Computed values

| Crystal | Space group | expt. | Theory | Bulk modulus B0 [GPa] |
|---|---|---|---|---|
| WMoRe4C4 | P-6m2 | - | r²SCAN | 408 |
| F6Mn2Pb | Pmn21, orthorhombic | - | r2SCAN+U | 52 |
| AsBMn6Nb6Si4 | P-62m, hexagonal | - | r²SCAN | 161 |
| Fe4O9Sc2 | R-3c, rhombohedral | - | r2SCAN+U | 187 |
| Pd9Pb | Cmmm | - | r²SCAN | 167 |
| CGeMn3 | Pm-3m, cubic | - | r²SCAN | 99 |
| zinc blende BeO | - | BeO (wurtzite, P63mc): bulk modulus = 220.1 GPa | r²SCAN | 225 |
| A15 AlNb3 | Pm-3n, cubic | bulk modulus = 177 GPa (powder) | r²SCAN | 168 |
| C2Ta2Tc | P4/nmm, tetragonal | - | r²SCAN | 323 |
| BeNb4Si | P4/mcc, tetragonal | - | r²SCAN | 188 |
| BaNO2Ta | Pmc21, orthorhombic | - | r2SCAN+rVV10 | 138 |
| K3OsNb2O6(BO3)2 | Pmm2 | - | r²SCAN | 161 |